{"compound": "IrBi2", "space_group": "P21/c", "method": "r²SCAN", "density [g/cm³]": 13.48, "energy above competing phases [meV/atom]": -2, "cohesive energy [eV/atom]": 3.95, "states at Fermi level [per eV per atom]": 0.08}
{"compound": "trigonal NiCoMnF6", "space_group": "P312", "method": "r²SCAN+U", "theoretical band gap [eV]": 3.34}
{"compound": "tetragonal silver tetrafluoroaurate (AgAuF4)", "space_group": "I4/mcm", "method": "r²SCAN", "theoretical least direct gap [eV]": 1.36}
{"compound": "hexagonal SrAlGe", "space_group": "P63/mmc", "method": "r²SCAN", "shear modulus [GPa]": 38, "Young's modulus [GPa]": 92}
{"compound": "NaMoTe2", "space_group": "R-3m", "method": "r²SCAN", "density [g/cm³]": 5.68, "cohesive energy [eV/atom]": 3.29}
{"compound": "tetragonal Rb2Mn4AuAs3", "space_group": "P4/mmm", "method": "r²SCAN+rVV10", "net magnetic moment [μB per atom]": 0.00}
{"compound": "rhombohedral Sb3AsTe3", "space_group": "R3m", "method": "PET-MAD, harmonic (on a structure that the potential relaxed and DFT didn't)", "lowest optical phonon at Γ (negative if imaginary) by a learned potential [cm⁻¹]": 9, "highest phonon at Γ without the LO shift by a learned potential [cm⁻¹]": 172, "lowest phonon among the waves that double the cell (negative if imaginary) by a learned potential [cm⁻¹]": 8, "most imaginary phonon (negative, or 0 if there is none) by a learned potential [cm⁻¹]": 0, "top of the phonon spectrum by a learned potential [cm⁻¹]": 173, "mean phonon frequency by a learned potential [cm⁻¹]": 90}
{"compound": "MnPt2(CN)4", "space_group": "P-1", "method": "GGA-PBEsol", "theoretical band gap [eV]": 0.00}
{"compound": "cubic cerium dioxide", "method": "r²SCAN+U", "volume [Å³ per atom]": 13.4, "lab value": "volume = 13.20 Å³/atom (diffraction)"}
{"compound": "orthorhombic NiTcO3", "space_group": "Pnna", "method": "r²SCAN+U", "largest atomic moment [μB]": 1.67, "magnetisation [T]": 0.00, "lead of parallel spins over the best other order [meV per magnetic atom]": -101}
{"compound": "orthorhombic NdBiSb2", "space_group": "Pmmn", "method": "the learned potential PET-OMat, at its own relaxed structure and not DFT's", "volume in a learned potential, at its own relaxed structure [Å³ per atom]": 31.08, "formation energy in a learned potential, at its own relaxed structures [eV per atom]": -0.550, "energy above rivals in a learned potential, at its own relaxed structures [meV per atom]": 50}
{"compound": "rhombohedral Bi3GaO6", "space_group": "R3", "method": "r²SCAN+rVV10", "formation energy [eV per atom]": -1.42}
{"compound": "Hf3Os2IrGe3", "space_group": "Ima2", "method": "r²SCAN", "volume [Å³ per atom]": 16.3}
{"compound": "TaNi6Al", "space_group": "Fm-3m", "method": "r²SCAN", "net magnetic moment [μB per atom]": 0.00}
{"compound": "trigonal Cs3Co2O5Br", "space_group": "P3m1", "method": "r²SCAN+U", "density [g/cm³]": 4.38, "energy above competing phases [meV/atom]": 93}
{"compound": "monoclinic NaB2F7", "space_group": "C2", "method": "DD-r²SCANH", "excess of the least direct gap over the band gap by DD-r2SCANH [eV]": 0.00}
{"compound": "rhombohedral NiAl(BO3)(CO3)", "space_group": "R-3", "method": "r²SCAN", "remark": "the magnetic order is undecided", "net magnetic moment [μB per atom]": 0.00}
{"compound": "elpasolite Rb2NaYF6", "method": "HSE06", "theoretical band gap [eV]": 8.86}
{"compound": "hexagonal Mn2Au", "space_group": "P6222", "method": "r²SCAN", "net magnetic moment [μB per atom]": 0.00}
{"compound": "tetragonal Cs3FeO5", "space_group": "I4/mcm", "method": "r²SCAN+U", "remark": "the magnetic order is undecided", "magnetisation [T]": 0.06}
{"compound": "O'3-NaNiO2", "space_group": "C2/m", "method": "r²SCAN+U", "remark": "the magnetic order is undecided", "largest atomic moment [μB]": 0.97, "magnetisation [T]": 0.00, "size of the spin polarisation at Fermi level [%]": 0.0, "lead of parallel spins over the best other order [meV per magnetic atom]": -1, "lab value": "ordered moment = 1 μB (monoclinic Jahn-Teller distorted layered structure, powder, for Ni, neutron diffraction)"}
{"compound": "SrAuIn", "space_group": "Pnma", "method": "GGA-PBE", "density [g/cm³]": 8.17, "energy above competing phases [meV/atom]": -36, "cohesive energy [eV/atom]": 2.99, "states at Fermi level [per eV per atom]": 0.48}
{"compound": "orthorhombic CsAgBr2", "space_group": "Cmcm", "method": "r²SCAN+rVV10", "density [g/cm³]": 5.04, "energy above competing phases [meV/atom]": -6, "cohesive energy [eV/atom]": 2.98}
{"compound": "monoclinic copper(I) vanadate (Cu3VO4)", "space_group": "C2/c", "method": "r²SCAN", "net magnetic moment [μB per atom]": 0.00}